compound	symmetry	theory	atomic volume [Å3/atom]	expt.
magnesium tin oxide Mg$_3$SnO	Pm-3m	r2SCAN+rVV10	16.3	-
Ca2HgAsP	Cmc21	DFT-HSE06	24.7	-
SnTaO$_3$F	Cc	r2SCAN+rVV10	14.1	-
BaSi2Se5	Fd-3m	r2SCAN+rVV10	28.7	-
defect chalcopyrite CdAl$_2$Te$_4$	I-4	r2SCAN+rVV10	32.3	-
strontium scandium telluride SrSc$_2$Te$_4$	P2/c	r2SCAN+rVV10	33.4	-
Ag2PbZnS4	I-4	r2SCAN+rVV10	23.3	-
palladium thorium telluride PdTh$_2$Te$_6$	Pm	r2SCAN+rVV10	31.6	-
Sr(ClO$_2$)$_2$	Amm2	DFT-r2SCAN	16.8	Sr(ClO2)2 (Ccce): volume 16.28 Å³/atom (293 K, diffraction)
RhTe6Cl3	R-3c	r2SCAN+rVV10	29.0	-
vanadium oxide V$_2$O$_5$	P4/nmm	r2SCAN+rVV10	12.4	V2O5 (Pmmn): volume 12.80 Å³/atom (292 K, diffraction)
Cs$_3$HgH$_4$Cl	I4/mcm	r2SCAN+rVV10	27.7	-
rhenium technetium tin arsenide ReTc$_5$Sn$_2$As$_{12}$	Cmc2$_1$	r2SCAN+rVV10	17.1	-
Ta-Mo-Tc compound TaMoTc$_2$	Fm-3m	DFT-r2SCAN	15.5	-
sodium aluminum fluoride NaAlF$_4$	Cmcm	DFT-r2SCAN	11.8	volume 11.86 Å³/atom (293 K, diffraction)
hexagonal Ag$_2$O	P-3m1	DFT-r2SCAN	14.2	Ag2O (Pn-3m): volume 17.50 Å³/atom (diffraction)